Computed values

* ordered Zr0.5Ti0.5Ge in Amm2: DFT (LDA) volume 16.6 Å³/atom
* body-centered tetragonal zinc monoxide, -1% uniaxial strain along [001]: DFT (PBE) mean transverse strain 0.432 %
* Ba2ZrTiO6 in P4mm: DFT (PBEsol) volume 13.8 Å³/atom
* baria (BaO) in Fm-3m, on the lattice of SrO: DFT (PBE) (remark: doubtful; without LO-TO splitting) highest zone-center phonon frequency 168 cm-1; vs observed: unstrained BaO (rocksalt, Fm-3m): zone-centre TO phonon 155 cm⁻¹
* fcc elemental tin: DFT (PBEsol) bulk modulus 56 GPa; vs observed: Sn (I41/amd): bulk modulus 58.2 GPa (cast)
* ullmannite nickel antimonide sulfide, +0.8% biaxial strain in the (001) plane: DFT (PBEsol) volume 16.9 Å³/atom; vs observed: unstrained NiSbS (P213): volume 16.95 Å³/atom (diffraction)
* ordered Ge0.3Si0.7 in R3m: GFN1-xTB (tight binding) calculated smallest direct gap 0.893 eV
* AlGa2InO6 in Cm, -0.8% biaxial strain in the (001) plane: DFT (PBE) calculated band gap 2.44 eV
* HfZnCu2O4 in P-3m1: DFT (PBEsol) volume 12.4 Å³/atom
* SnHfSi2O8 in Pm: MACE-MPA-0 (machine-learned potential) formation energy -2.62 eV/atom
* rock-salt stannous selenide in Fm-3m: DFT (r2SCAN) lattice constant a 6.016 Å, density 6.031 g/cm³, mean distance to the nearest neighbour 3.008 Å; vs observed: a = 6.02 Å (halite, 298 K); SnSe (Pnma): density 6.18 g/cm³ (theoretical (fully dense) density)
* GeSiO4 in Cmmm, +0.8% biaxial strain in the (001) plane: SevenNet-l3i5 (machine-learned potential) energy relative to the unstrained cell 1.432 meV/atom, mean in-plane stress, positive in tension 3.204 GPa
* InAg in R-3m: PBE+D3 mean Fermi velocity 12.13 10⁵ m/s
* elpasolite Cs2NaLaCl6 in Fm-3m: DFT (PBE) volume 34.4 Å³/atom
* ordered Hg0.5Zn0.5S in P3m1, +1% uniaxial strain along [11-20]: DFT (PBE) lattice constant a 4.020 Å, lattice constant c 20.04 Å, density 5.821 g/cm³, mean distance to the nearest neighbour 2.444 Å, shortest distance from S to its first shell of neighbours 2.350 Å, longest distance from S to its first shell of neighbours 2.566 Å
* GaSbS3, 2D sheet: HSE03 calculated smallest direct gap 1.839 eV